Computed values

compound; space group; system; theory; remark; net magnetic moment [μB per atom]; observed
Co2FeSi; Fm-3m; +2.25% biaxial strain in the (001) plane; r²SCAN+SOC; -; 1.50; unstrained Co2FeSi (Fm-3m): saturation moment per atom 1.45 μB (polycrystal, 4.2 K, SQUID magnetometry)
CsOsF6; R-3; +1.5% uniaxial strain along [1-100]; r2SCAN; -; 0.38; -
CoAuAgIn2; P3m1; -; r2SCAN; -; 0.29; -
VFeF6; R-3; ε_biax = +1% in the (0001) plane; HSE06; -; 0.38; -
FeCo2Ga; Fm-3m; -; LDA; -; 1.26; net moment 1.26 μB/atom
Mg3VO4; P2/c; ε_biax = -3.6% in the (100) plane; optB88-vdW; -; 0.00; -
Dy2Ni2Te; P-6m2; -; HSE12s; -; 2.31; -
Sc4ZrTiIn6; I4/mmm; -; PBEsol; doubtful: two programs disagree under PBEsol; 0.12; -
MoNi3; R-3m; -; HSE06; doubtful: the cell isn't fully relaxed; 0.59; -
MnGe; P2_13; -; WC; -; 0.99; "saturation moment per atom 0.95 μB (B20, in a saturating field, 5 K, approximate; field-induced technical saturation above about 13 T, helimagnet, magnetization curves)"
TaRuCoMg; F-43m; constrained to the TaRuCoZn lattice; r2SCAN; -; 0.00; -
Na2NiPd2; C2/m; -; HISS; -; 0.20; -